Compound  Symmetry  Case  Functional  Result  measured
Ga5N2Sb3  R3m  -  r2SCAN+D3(BJ)  electronic density of states near the Fermi level (within about 0.2 eV) 0.160 states/eV per atom  -
Pt2CdCu intermetallic  P4mm  -  PBEsol  ΘD (elastic) 266.1 K  -
lead magnesium tin selenide (Pb2MgSnSe4)  P2/m  +2.25% axial strain in the [010] direction  PBEsol  lowest optical phonon frequency at Γ (imaginary shown as negative) 36.36 cm-1  -
Ca6SiGeO2  Imm2  external pressure of 2 GPa  r²SCAN  volume 20.2 Å^3/atom  -
Ca4B2O6BrCl  P3m1  -  r2SCAN+D3(BJ)-ATM  volume 15.4 Å^3/atom  -
famatinite (Cu3SbS4)  -  +2% strain along [100], no Poisson relaxation  PBEsol  electronic density of states near the Fermi level (within about 0.2 eV) 0.292 states/eV per atom; E_strained − E_unstrained 2.497 meV per atom; uniaxial stress (tension positive) 2.034 GPa  -
CaC2-type SrC2  -  ε_biax = +1% in the (100) plane  PBEsol  volume 18.8 Å^3/atom  unstrained SrC2 (I4/mmm): volume 19.09 Å³/atom (diffraction)
InAl2PAs2  P3m1  +2% uniaxial strain along [0001]  PBEsol  volume 24.0 Å^3/atom  -